How well do first-principles methods describe Sm4N2S3 (C2/m)?

### Volume
| source | value | notes |
|---|---|---|
| PBE | 23.02 Å³/atom | calculated |
| r²SCAN+rVV10 | 22.54 Å³/atom | calculated |
| r2SCAN | 22.82 Å³/atom | calculated |
| lab | 22.37 Å³/atom | diffraction |